Simulation summary

Nb$_{2}$TaK$_{3}$O$_{9}$ (Cm), under biaxial strain of +1% in the (100) plane
functional: GGA-PBEsol
longest distance from O to its first shell of neighbours: 2.122 Å
strain normal to the (100) plane: -0.773 %

γ-Ca$_{2}$SiO$_{4}$ (Pnma), under biaxial strain of -1% in the (100) plane
functional: GGA-PBEsol
volume: 13.5 Å³/atom
measured: unstrained Ca2SiO4 (Pnma): volume 13.72 Å³/atom (diffraction)